First-principles data

Ru3Sn2Si (Cmmm) / PBEsol / atomic volume 15.1 Å³/atom
CaNi$_3$ZnAl (P2/m), uniaxial strain ε = -1% along [100] / r²SCAN / atomic volume 14.7 Å³/atom
Cd$_2$Zn$_2$SeS$_3$ (C2) / LDA / atomic volume 22.1 Å³/atom
TiSn$_2$ (Fddd) / AM05 / atomic volume 20.6 Å³/atom
Al$_3$PAs$_2$ (I-4m2), under biaxial strain of +0.8% in the (110) plane / LDA / atomic volume 21.8 Å³/atom
SnPb$_2$SiO$_8$ (Immm) / SevenNet-l3i5 (machine-learned potential) / atomic volume 12.4 Å³/atom
TiNb5C3 (P31m) / r²SCAN / atomic volume 13.9 Å³/atom
MgCdSi$_2$P$_4$ (I-4), under biaxial strain of -1.2% in the (001) plane / LDA / atomic volume 20.4 Å³/atom
NaAuCdS$_2$ (P3m1) / AM05 / atomic volume 22.3 Å³/atom
rhombohedral BaTiO3 (R3m), +0.75% uniaxial strain along [11-20] / BEEF-vdW / atomic volume 13.6 Å³/atom [measured: unstrained BaTiO3 (R3m): volume 12.85 Å³/atom (diffraction)]
InGa$_6$P$_7$ (R3m), under biaxial strain of -1% in the (0001) plane / PBEsol / atomic volume 20.5 Å³/atom
MnP-type NiSi (Pnma), uniaxial strain ε = +1% along [100] / SevenNet-l3i5 (machine-learned potential) / atomic volume 12.2 Å³/atom [measured: unstrained NiSi (Pnma): volume 12.09 Å³/atom (diffraction)]